First-principles data

When WN<sub>2</sub> in Fd-3m, #227 is calculated with r²SCAN+rVV10, the magnetic moment per atom is 0.00 μB/atom. When dilute-limit Cu incorporation in FeB<sub>3</sub> in P2<sub>1</sub>/m, #11 is calculated with DFT (r2SCAN), the copper heat of solution is 2.74 eV, the Cu solution enthalpy at saturation is 2.74 eV, the relaxation volume of the Cu solute is 2.9 Å^3 and the excess of the dissolution enthalpy at saturation over its element-referenced value is 0.00 eV. When Pb15Zr16PoO48 in P1 is calculated with DFT (r2SCAN), the bandgap calculated with spin–orbit coupling (SOC) is 1.68 eV. We ran hybrid DFT (HSE06) on Ti<sub>3</sub>B<sub>20</sub>O<sub>6</sub>N<sub>20</sub> in P1, #1 and found that its calculated E<sub>g</sub> (direct) is 2.13 eV. When Mg<sub>2</sub>Cu<sub>3</sub>Si in P6<sub>3</sub>/mmc, #194 is calculated with DFT (r2SCAN), the average vacancy-set energy is 1.20 eV. We ran r²SCAN+rVV10 on Li<sub>4</sub>Ca<sub>3</sub>Si<sub>2</sub>N<sub>6</sub> in C2/c, #15 and found that its cell volume per atom is 11.0 Å3/atom. When NaRhP<sub>2</sub>O<sub>7</sub> in P2<sub>1</sub>/c, #14 is calculated with hybrid DFT (HSE06), the calculated band gap E<sub>g</sub> is 3.61 eV. We ran DFT (r2SCAN) on ThNiCu<sub>2</sub> in R-3m, #166 and found that its current spin polarisation (positive for majority spin) is 0.00 %, its smallest principal plasma frequency is 2.50 eV, its ω<sub>p</sub> (maximum over directions) is 3.08 eV, its ρλ is 16.5 10⁻¹⁶ Ω m², its resistivity–mean free path product along the most favorable axis is 14.8 10⁻¹⁶ Ω m² and its ρλ along the worst axis is 21.8 10⁻¹⁶ Ω m². We ran DFT (r2SCAN) on GaAl<sub>2</sub>N<sub>3</sub> in P3m1, #156 and found that its G is 126 GPa and its tensile modulus is 314 GPa. We ran DFT (LDA) on Pd7In in Fm-3m and found that its mass density is 12.21 g/cc, its energy relative to competing phases is 9 meV atom⁻¹ and its D(E<sub>F</sub>) is 1.35 per eV per atom. We ran DFT (r2SCAN) on W<sub>5</sub>Pt<sub>2</sub> in I4/mmm, #139 (no spin) and found that its cell volume per atom is 15.7 Å3/atom. We ran r²SCAN+rVV10 on MnSnO4 in P21/c and found that its cell volume per atom is 10.6 Å3/atom. When Ba5Pt2Ga2O5 in P4/nmm is calculated with DFT (r2SCAN), the cell volume per atom is 19.9 Å3/atom. We ran r²SCAN+rVV10 on alacranite (As<sub>8</sub>S<sub>9</sub>) in P2/c, #13 and found that its cell volume per atom is 25.2 Å3/atom. When it is measured, the volume is 25.21 Å³/atom (diffraction). We ran DFT (r2SCAN) on the TaWB<sub>2</sub>(210) surface in P2<sub>1</sub>/m, #11 and found that its WF is 4.47 eV. We ran DFT (r2SCAN) on ScV<sub>2</sub>O<sub>4</sub> in Cmmm, #65 and found that its magnetic moment per atom is 0.00 μB/atom. We ran DFT (r2SCAN) on BiReO<sub>4</sub> in Cmcm, #63 and found that its cell volume per atom is 13.3 Å3/atom. Experiment gives it a volume of 13.20 Å³/atom (diffraction). When ScGe3 in Cmcm is calculated with DFT (PBEsol), the B<sub>0</sub> is 89 GPa. We ran DFT (r2SCAN) on V<sub>28</sub>O<sub>43</sub> in P2, #3 and found that its largest atom-resolved magnetic moment is 1.46 Bohr magnetons, its magnetization is 0.00 T, its modulus of the electron spin polarization P(E<sub>F</sub>) is 0.00 % and its energy by which FM order is favored over the best competing order is -24 meV per magnetic atom. When ThPdSn in Pnma (no spin) is calculated with DFT (r2SCAN), the cell volume per atom is 23.8 Å3/atom. We ran r²SCAN+rVV10 on PbGd<sub>4</sub>Se<sub>3</sub> in I4/mmm, #139 and found that its B<sub>0</sub> is 73 GPa. We ran r²SCAN+U on CsSr<sub>7</sub>Cu<sub>4</sub>(AsO<sub>4</sub>)<sub>7</sub>(SO<sub>4</sub>) in Pm, #6 and found that its cell volume per atom is 15.8 Å3/atom. We ran r²SCAN+rVV10 on TbLu<sub>3</sub>Br<sub>6</sub> in P2/m, #10 and found that its B<sub>0</sub> is 26 GPa. When Sc<sub>5</sub>Te<sub>4</sub>Se<sub>4</sub> in P-1, #2 is calculated with DFT (r2SCAN), the formation energy is -1.57 eV atom⁻¹.